Calculated properties

When Ge₂SnS₃Se₃ in P3m1 is calculated with HSE12s, the computed min. direct gap is 1.057 eV.
When Be₆CdHgTe₈ in F4̄3m is calculated with SCAN, the computed min. direct gap is 1.215 eV.
We ran HSE on MgSn₄Se₅ in I4/m and found that its computed min. direct gap is 0.697 eV.
In experiments on AgGaP2Se6 (α, orthorhombic, Pbca), the band gap is 2.6 eV. We ran HSE06+D3 on AgGaP2Se6 in P-31c and found that its computed min. direct gap is 1.553 eV.
We ran r²SCAN0 on Bi₂Ge₃O₉ in P6₃/m (-3.6% equibiaxial strain in (112̄0)) and found that its computed min. direct gap is 5.493 eV.
We ran SCC-DFTB+LJ (tight binding) on C₁₈H₁₂N₄ in P1̄ (at a pressure of 0.5 GPa) and found that its computed min. direct gap is 1.896 eV.
We ran evGW0@r²SCAN on In₃Ga₄P₆As in R3m and found that its computed min. direct gap is 1.672 eV.
When In₅As₃S₃ in Pmm2 (biaxially strained by +3.6% in the (010) plane, cell otherwise fixed) is calculated with PBE0, the computed min. direct gap is 1.491 eV.
We ran HISS on C₇H₉NO₂S in P1 (at a pressure of 2 GPa) and found that its computed min. direct gap is 5.265 eV.
We ran HLE17 on C₂₀H₁₄N₂S₆ in P2₁/c (at a pressure of 4.5 GPa) and found that its computed min. direct gap is 0.703 eV.
In the lab, GeO2 (rutile, P42/mnm) shows a band gap of 4.6 eV. When GeO2 in I41/amd is calculated with HSE, the computed min. direct gap is 5.215 eV.
When Sc₄Tl₄Te₇Se in R3m is calculated with r²SCANh, the computed min. direct gap is 1.055 eV.
We ran HSE on antiperovskite Ca₃SnO in Pm3̄m (-0.75% equibiaxial strain in (110)) and found that its computed min. direct gap is 0.388 eV, its strain energy is 1.386 meV atom⁻¹ and its avg. in-plane stress (+ = tension) is -1.147 GPa.
When SrPdBr6 in R-3 (-1% uniaxial strain along [1-100]) is calculated with DD-r²SCANH, the computed min. direct gap is 2.126 eV.
When C₁₁H₁₃ClN₂O in P1̄ (uniaxial ε_[100] = +1.5%, ε⊥ = 0) is calculated with r²SCAN+D4, the computed min. direct gap is 3.360 eV.
When LiTiCoSn in F4̄3m is calculated with HSE, the computed min. direct gap is 2.133 eV, the directional harmonic mean hole mass ⟨1/mh*⟩⁻¹ is 1.079 mₑ, the isotropic shear modulus μ (Hill approximation) is 78.89 GPa, the Hill Young's modulus EH is 198.6 GPa, the elastic stiffness constant C11 is 232.3 GPa and the elastic stiffness constant C12 is 89.67 GPa.
When Cu2ZnGeSe4 (I-4) at ambient pressure is measured, the band gap is 1.38 eV (powder, diffuse reflectance). When stannite Cu2ZnGeSe4 in I-42m (at 2 GPa) is calculated with HSEsol, the computed min. direct gap is 0.845 eV.
We ran HSE on CaNiBr₆ in R3̄ and found that its computed min. direct gap is 1.351 eV, its isotropic shear modulus μ (Hill approximation) is 10.61 GPa, its Hill Young's modulus EH is 27.58 GPa, its elastic stiffness constant C11 is 33.77 GPa, its elastic stiffness constant C12 is 11.39 GPa and its elastic stiffness constant C13 is 19.32 GPa.
We ran HSE on iron trigallide in P4₂/mnm ([100] axis strained uniaxially by -1.5%) and found that its computed min. direct gap is 1.525 eV, its strain energy is 2.127 meV atom⁻¹ and its stress along the uniaxial loading direction (positive for tension) is -2.726 GPa.
We ran PBE0 on HfSn₂S₃Se₃ in R3 and found that its computed min. direct gap is 2.253 eV.
When C₆H₅BrN₂ in P1̄ is calculated with r²SCAN+D3(BJ), the computed min. direct gap is 2.210 eV.
When CuC2N3 in Pnma (at 8 GPa) is calculated with r²SCAN, the computed min. direct gap is 2.366 eV.
In experiments on unstrained V2O5 (Pmmn), the smallest direct gap is 2.3 eV (powder, diffuse reflectance). We ran revPBE0 on alpha-vanadia (under +1.5% shear between [010] and [001]) and found that its computed min. direct gap is 4.349 eV.
When InAlWO₆ in P3̄1c (+1.2% equibiaxial strain in (112̄0)) is calculated with HSE, the computed min. direct gap is 4.197 eV.